| compound | space group | system | experimental value | method | remark | result |
|---|---|---|---|---|---|---|
| Be$_{3}$GePN$_{5}$ | C2 | - | - | DFT (r2SCAN) | - | cell volume per atom 8 Å³/atom |
| YTiAl | I4/mmm | - | - | DFT (r2SCAN) | - | magnetization M 0.5 μB/atom |
| Cu2Al2Te3S | C2 | - | - | DD-r2SCANH with spin-orbit coupling | - | excess of the smallest direct bandgap over the fundamental bandgap at the DD-r2SCANH level 0.00 eV |
| W$_{2}$Ta$_{2}$BaK$_{3}$O$_{12}$ | Pn$\bar{3}$m | neutral vacant O site | - | DFT (r2SCAN) | - | vacancy-induced Δμ$_{tot}$ 1.47 μB |
| SiH | P$\bar{3}$m1 | - | volume 17.15 Å³/atom (diffraction) | r2SCAN+rVV10 | - | cell volume per atom 16 Å³/atom |
| TlCsBr$_{4}$ | P2$_{1}$/c | - | - | hybrid DFT (HSE06) | - | calculated VBM–CBM gap 2.8 eV |
| chalcopyrite AlGaAs$_{2}$ | - | - | - | G0W0@r2SCAN | - | electron energy at the onset of rapid impact ionization from G0W0 5.6 eV; G0W0 onset of fast hole-initiated impact ionisation 5.1 eV; hot-electron lifetime 15 eV above the conduction band edge (G0W0) 0.50 fs; one-shot GW band gap adopted for the impact-ionization rate calculation 2.28 eV |
| CuY$_{2}$LiSe$_{4}$ | R3m | - | - | DFT (r2SCAN) | - | calculated lowest direct bandgap 2.00 eV |
| (001)-oriented WCa$_{3}$O$_{6}$ surface | P2$_{1}$/c | - | - | G0W0@r2SCAN, with the vacuum from r2SCAN | from the mean of two faces 1.0 eV apart; about 1.6 eV less on a face of like energy | ionisation potential of the most stable crystal face from one-shot GW 6.94 eV; one-shot GW electron affinity at the most stable facet 1.64 eV |
| defect chalcopyrite Al$_{2}$CdSe$_{4}$ | - | - | volume 25.20 Å³/atom (diffraction) | r2SCAN+rVV10 | - | cell volume per atom 26 Å³/atom |
| Ga$_{3}$Hf$_{10}$Ge$_{4}$ | P31m | - | - | a learned potential, on a structure that the potential relaxed and DFT didn't | - | V$_{MLIP}$ (MLIP-relaxed geometry, not DFT-relaxed) 18.99 Å³/atom; MLFF formation energy E$_{form}$ of the MLFF-optimised structure without DFT re-optimisation -0.648 eV/atom; MLIP energy above competing phases (MLIP-relaxed structure, no DFT relaxation) 47 meV/atom |
| Y$_{3}$Ca$_{2}$O$_{2}$N$_{2}$H | I4/mmm | - | - | r2SCAN+rVV10 | - | cell volume per atom 14 Å³/atom |
| TiV$_{2}$O$_{6}$H$_{2}$ | Pnma | - | - | r2SCAN+U | - | density ρ 3.95 g/cm^3; signed distance to the hull of all other phases (positive above) 14 meV/atom |
| GeSb$_{2}$O$_{6}$ | P312 | - | - | r2SCAN+D4 | - | density ρ 6.21 g/cm^3; signed distance to the hull of all other phases (positive above) 98 meV/atom |
| Th5Si4 | Pnma | - | - | DFT (r2SCAN) | - | shear elastic modulus 40 GPa; elastic modulus 104 GPa |
| ZnGeO3 | C2/c | - | - | DFT (r2SCAN) | - | bulk modulus B$_{0}$ 166 GPa |
| Y5Ta2O12 | C2/m | (11-1) surface | - | r2SCAN+rVV10 | - | surface energy 1.4 J/m² |
| TiHfC | F$\bar{4}$3m | - | - | DFT (r2SCAN) | - | cell volume per atom 15 Å³/atom |
| LiReO4 | P-1 | - | - | DFT (r2SCAN) | - | magnetization M 0.0 μB/atom |
| (112)-oriented BeZnTe$_{2}$ surface | P$\bar{4}$m2 | - | - | the study of adsorption in HSE06+D4 (starting from r2SCAN's structures) | - | ΔE$_{ads}$(CO) at the HSE06-D4 level -0.88 eV |
| PbNb$_{3}$ | P4/nmm | - | - | DFT (r2SCAN) | - | density ρ 9.53 g/cm^3; cohesive energy 5.43 eV/atom; electronic DOS g(E$_{F}$) 0.823 per eV per atom |
| Ac$_{4}$AsP$_{3}$ | Pm$\bar{3}$m | - | - | r2SCAN+rVV10 | - | magnetization M 0.0 μB/atom |
| La6PtI10 | P-1 | - | - | r2SCAN+rVV10 | - | cell volume per atom 42 Å³/atom |
| Cd5(SH)S4Cl | Pmn21 | (010) surface, against: Si | - | r2SCAN+rVV10 | - | IE (semilocal DFT) 7.68 eV; semilocal EA 5.87 eV |
| rhombohedral TiBaO$_{3}$ | R3m | ion: H, by: interstitial, directions: 3 | - | r2SCAN (on a learned potential's structures, which DFT didn't relax again where its forces were small, with any size correction from that potential's own relaxations) | - | 3D migration barrier of interstitial H 0.43 eV |
| YLa$_{2}$O$_{3}$ | P$\bar{3}$m1 | - | - | r2SCAN+rVV10 | - | formation energy from the elements -3.2 eV/atom |
| Al$_{2}$GaRh | P6$_{3}$/mmc | - | - | DFT (r2SCAN) | - | cell volume per atom 15 Å³/atom |
| chalcopyrite LiInS2 | I-42d | - | LiInS2 (orthorhombic, Pna21): density 3.54 g/cm³ | r2SCAN+rVV10 | - | density ρ 3.44 g/cm^3; signed distance to the hull of all other phases (positive above) -46 meV/atom; cohesive energy 3.73 eV/atom |
| Sc$_{3}$Ba$_{4}$O$_{8}$ | I4/mmm | - | - | DFT (r2SCAN) | - | shear elastic modulus 55 GPa; elastic modulus 139 GPa |
| Pb$_{2}$AgBa$_{2}$AsTe$_{3}$ | P$\bar{6}$m2 | - | - | r2SCAN+rVV10 | - | calculated VBM–CBM gap 0.9 eV |
| Y$_{3}$Tm$_{4}$P$_{3}$S$_{6}$ | P31m | - | - | hybrid DFT (HSE06) | 4f levels left out | calculated VBM–CBM gap 1.1 eV |
| (101)-oriented Zn$_{4}$CuNi$_{3}$ surface | I4/mmm | slab: large | - | the study of adsorption in HSE06 (starting from r2SCAN's structures) | - | adsorption energy E$_{ads}$ of H at the HSE06 level -0.70 eV; energy of adsorption of CH$_{3}$ from the Heyd–Scuseria–Ernzerhof (HSE06) functional 0.69 eV; difference in adsorption energy (H minus CH$_{3}$) at the HSE06 level -1.39 eV |